Simulation summary

Calculations on tetragonal SrAg<sub>6</sub>As<sub>2</sub> in No. 123 (at 6 GPa) with DFT (PBEsol) yield a calculated band gap of 0.00 eV.
Calculations on triclinic C<sub>4</sub>H<sub>8</sub>N<sub>10</sub>O<sub>8</sub> in No. 2 with r²SCAN+D4 yield a calculated band gap of 2.84 eV.
With HSE06+D3, we obtain for SiH4 in I-43m (-2.4% biaxial strain in the (111) plane, other dimensions held) a calculated band gap of 8.13 eV.
Calculations on rhombohedral MgHg<sub>3</sub>S<sub>2</sub>Se<sub>2</sub> in No. 160 (-2% biaxial strain in the (0001) plane) with hybrid DFT (HSE06) yield a calculated band gap of 0.51 eV.
With vdW-DF-cx, we obtain for orthorhombic BaPbHf<sub>2</sub>O<sub>6</sub> in No. 25 (+6.75% shear strain between [001] and [010]) a calculated band gap of 3.48 eV.
With WC, we obtain for cubic Ba<sub>2</sub>CrNbO<sub>6</sub> in No. 225 (remark: not the ground state) a calculated band gap of 0.63 eV.
Calculations on Pd2Sn3 in P63/mmc (-4.5% biaxial strain in the (10-10) plane, other dimensions held) with hybrid DFT (HSE06) yield a calculated band gap of 0.00 eV.
Calculations on orthorhombic SnGePb<sub>8</sub> in No. 44 with WC yield a calculated band gap of 0.00 eV.
With hybrid DFT (HSE06), we obtain for tetragonal Rb<sub>2</sub>SnBrI<sub>3</sub> in No. 107 (on the lattice of Cs2SnBrI3) a calculated band gap of 1.40 eV.
With DFT (r2SCAN), we obtain for tetragonal Ba<sub>2</sub>FeIr<sub>4</sub>Ge<sub>3</sub> in No. 115 a calculated band gap of 0.00 eV.
Calculations on orthorhombic Pt<sub>2</sub>CoPdNi<sub>4</sub>Si<sub>4</sub> in No. 38 (-1% biaxial strain in the (001) plane) with hybrid DFT (HSE06) yield a calculated band gap of 0.00 eV.
Calculations on tetragonal SnCd<sub>2</sub>S<sub>2</sub>Se in No. 107 (-0.75% biaxial strain in the (110) plane) with hybrid DFT (HSE06) yield a calculated band gap of 0.00 eV.
Calculations on orthorhombic Sr<sub>3</sub>SiO in No. 74 (-0.5% biaxial strain in the (100) plane) with GLLB-SC yield a calculated band gap of 0.98 eV. In experiments on Sr3SiO (Pnma), the optical gap is 0.84 eV (from a Tauc plot for a direct gap, at room temperature, by diffuse reflectance, on a pressed powder).
With hybrid DFT (HSE06), we obtain for FeMg6Ge2 in P-62m (-4.5% biaxial strain in the (11-20) plane, other dimensions held) a calculated band gap of 0.00 eV.
Calculations on monoclinic C<sub>6</sub>H<sub>18</sub>BGaO in No. 14 (at 2 GPa) with revPBE0 yield a calculated band gap of 8.08 eV.
With GLLB-SC, we obtain for tetragonal Sr<sub>2</sub>HfO<sub>4</sub> in No. 139 (at 15 GPa) a calculated band gap of 6.78 eV.
Calculations on tetragonal Nb<sub>2</sub>TaAu<sub>2</sub> in No. 139 with hybrid DFT (HSE06) yield a calculated band gap of 0.00 eV.
With B3LYP, we obtain for cubic CuBC<sub>4</sub>N<sub>4</sub> in No. 215 (+1% biaxial strain in the (110) plane) (remark: doubtful: the step to a band edge, which was taken from another method's bands, may not hold here) a calculated band gap of 5.12 eV.
Calculations on C₆H₁₂AgN₂O₈ in P-1, #2 (-1.2% (001) biaxial strain) with HSE06+D3(BJ) yield a calculated band gap of 0.00 eV.
Calculations on monoclinic CdPO<sub>2</sub>F in No. 11 with DD-r²SCANH yield a calculated band gap of 3.94 eV.
With hybrid DFT (HSE06), we obtain for V4Fe2NiPtSn4 in I-4 a calculated band gap of 0.83 eV.
Calculations on tetragonal TaPt<sub>6</sub>Sn in No. 123 (-1.5% biaxial strain in the (001) plane) with hybrid DFT (HSE06) yield a calculated band gap of 0.00 eV.
Calculations on Hf2NbAl in Cmcm (-3% uniaxial strain along [001], other dimensions held) with DFT (PBEsol) yield a calculated band gap of 0.00 eV.
With r²SCANh, we obtain for LiY2RuO6 in C2/m (at 20 GPa) a calculated band gap of 1.68 eV.